{"compound": "NiAl", "system": "(110) film, about 12 Å thick, with Sn for the outermost Al", "method": "DFT (PBE)", "density of states within about 0.2 eV of the Fermi level [states/eV per atom]": 0.496}
{"compound": "LiNiSSe", "space_group": "P3m1", "method": "DFT (PBEsol)", "volume [Å³/atom]": 15.2}
{"compound": "Ta₂O₅ (tantalum pentoxide)", "space_group": "Pmmn", "system": "(0 1 0)-oriented surface, 6.6 Å thick", "method": "revPBE", "electron affinity [eV]": 3.41, "experimental value": "Ta2O5 (phase not stated): electron affinity 3.2 eV"}
{"compound": "ScInAl₂O₆", "space_group": "Cm", "method": "DFT (PBEsol)", "density [g/cm³]": 4.500, "mean distance to the nearest neighbour [Å]": 1.873, "lattice constant a [Å]": 12.62, "lattice constant b [Å]": 3.148, "lattice constant c [Å]": 5.930, "β of the conventional cell [°]": 104.1}
{"compound": "(1 0 0)-oriented Sr₄PdPb surface", "space_group": "Pmn2₁", "system": "5.3 Å thick", "method": "DFT (PBE)", "work function [eV]": 2.28}
{"compound": "rock-salt TiN", "space_group": "Fm-3m", "system": "Cl substituting for N, 1 in 16", "method": "WC", "density of states within about 0.4 eV of the Fermi level [states/eV per atom]": 0.416}
{"compound": "(1 1 0)-oriented YScN₂ surface", "space_group": "P4/mmm", "system": "21.3 Å thick", "method": "r2SCAN meta-GGA", "remark": "doubtful: it includes the strain energy of another functional's geometry", "surface energy [J/m2]": 1.08}
{"compound": "(0 1 0)-oriented AgTlSe surface", "space_group": "Pnma", "system": "4.7 Å thick", "method": "HSE06@PBE", "calculated band gap [eV]": 1.75}
{"compound": "ordered ZrGe₀.₅Si₀.₅O₄", "space_group": "I-4", "method": "HSE06 hybrid DFT", "calculated widest gap near the Fermi level [eV]": 5.769, "calculated gap between filled and empty levels [eV]": 5.769}
{"compound": "ordered GaTe₀.₇₅Se₀.₂₅", "space_group": "P3m1", "system": "Bi-for-Se substitution, substitution level 1/4", "method": "PBE+D3(BJ)", "substitution energy [eV]": 1.48}
{"compound": "orthorhombic silver(II) fluoride", "system": "free-standing 2D crystal, number of layers: 1", "method": "r2SCAN+D3(BJ)", "work function [eV]": 7.26}
{"compound": "Sr8Pt3Au5As8", "space_group": "Amm2", "method": "r2SCAN meta-GGA", "calculated band gap [eV]": 0.00}
{"compound": "(10-10)-oriented MgIn₅ surface", "space_group": "P-62m", "system": "15.1 Å thick", "method": "DFT (PBE)", "calculated band gap [eV]": 0.00}
{"compound": "MnFe2Co", "space_group": "P4mm", "system": "(110) surface, 5.9 Å film", "method": "DFT (PBEsol)", "work function [eV]": 4.89}
{"compound": "CaZrIn₃Sn₃", "space_group": "P4mm", "method": "DFT (PBE)", "lattice constant a [Å]": 4.583, "lattice constant c [Å]": 9.639}
{"compound": "TiV₂MoO₁₀", "space_group": "P4mm", "system": "Cl-for-O substitution (next to 1 V), 10% Cl doping", "method": "DFT (PBE)", "remark": "doubtful: the moment doesn't fit the electron count, so bands are partly filled on this k-mesh", "net spin moment of the cell [μB]": 0.875, "largest spin moment on one atom [μB]": 0.224}
{"compound": "WMo₂S₃Se₃", "space_group": "Cm", "system": "free-standing 2D crystal, 2 ML", "method": "rev-vdW-DF2", "remark": "doubtful", "ionization potential [eV]": 5.47}
{"compound": "TiAs2", "space_group": "Pnnm", "system": "(010) surface, 16.4 Å film", "method": "DFT (PBEsol)", "mean distance to the nearest neighbour [Å]": 2.559, "distance between the film's outermost nuclei [Å]": 15.59, "shortest distance between two atoms [Å]": 2.474}
{"compound": "Nb3CN2", "space_group": "Immm", "system": "(001) surface, 9.4 Å film", "method": "DFT (PBE)", "remark": "doubtful: it includes the strain energy of another functional's geometry", "surface energy [J/m2]": 1.78}
{"compound": "ordered Zn₀.₅Cd₀.₅Se", "space_group": "P3m1", "system": "As-for-Se substitution (next to 4 Zn), 25% As doping", "method": "r2SCAN meta-GGA", "calculated widest gap near the Fermi level [eV]": 0.471, "calculated gap between filled and empty levels [eV]": 0.000, "experimental value": "undoped Zn0.5Cd0.5Se (alloy, F-43m): band gap 2.1 eV (experimental value quoted from Adachi's 2009 compilation)"}
{"compound": "α-tin monoxide", "space_group": "P4/nmm", "method": "rVV10", "elastic constant C44 [GPa]": 23.42, "Poisson's ratio (Hill average)": 0.262}
{"compound": "ordered TaNSe₀.₂₅S₀.₇₅", "space_group": "I4mm", "system": "neutral S vacancy (next to 4 N, 2 S, 2 Se and 5 Ta), vs. pure elements, 24 atoms/cell", "method": "rSCAN", "remark": "doubtful: it includes the strain energy of another functional's geometry", "formation energy [eV]": 1.18}
{"compound": "CdHg3I3Br5", "space_group": "Pmm2", "method": "MACE-MPA-0+D3(BJ) (machine-learned potential)", "formation energy [eV/atom]": -0.74}
{"compound": "(10-10)-oriented HfMnGe surface", "space_group": "P-62m", "system": "5.7 Å thick", "method": "DFT (PBEsol)", "surface energy [J/m2]": 2.48}
{"compound": "Sc3C2F", "space_group": "P-3m1", "system": "neutral Sc vacancy (6-fold site), 24-atom cell", "method": "B3LYP", "calculated widest gap near the Fermi level [eV]": 0.391, "calculated gap between filled and empty levels [eV]": 0.000, "net spin moment of the cell [μB]": 3, "largest spin moment on one atom [μB]": 0.346}
{"compound": "ordered Ge₀.₁₂₅Si₀.₈₇₅", "space_group": "P3m1", "method": "r2SCAN meta-GGA", "calculated widest gap near the Fermi level [eV]": 0.666, "calculated gap between filled and empty levels [eV]": 0.666}
{"compound": "(11-20)-oriented ordered Sn₀.₅Ge₀.₅Se₀.₅Te₀.₅ surface", "space_group": "R3m", "system": "8.4 Å thick", "method": "DFT (PBEsol)", "electron affinity [eV]": 4.10}
{"compound": "(1 1 0)-oriented tetragonal barium peroxide surface", "space_group": "I4/mmm", "system": "13.3 Å thick", "method": "DFT (PBEsol)", "surface energy [J/m2]": 0.44}
{"compound": "NbP (niobium phosphide)", "space_group": "I4₁md", "system": "(1 1 0)-oriented surface, 4.7 Å thick", "method": "PW91", "remark": "doubtful: it includes the strain energy of another functional's geometry", "surface energy [J/m2]": 1.97}
{"compound": "Ta3Ge4Si2", "space_group": "C2", "method": "r2SCAN meta-GGA", "remark": "doubtful: it includes the strain energy of another functional's geometry", "formation energy [eV/atom]": -0.26}
{"compound": "(1 0 0)-oriented CoNiGeSi surface", "space_group": "P2₁", "system": "9.2 Å thick", "method": "DFT (PBEsol)", "remark": "doubtful: it includes the strain energy of another functional's geometry", "surface energy [J/m2]": 1.46}
{"compound": "VFeSb", "space_group": "F-43m", "method": "r2SCAN meta-GGA", "longitudinal speed of sound in a polycrystal [km/s]": 5.779, "transverse speed of sound in a polycrystal [km/s]": 2.930, "elastic Debye temperature [K]": 389.2}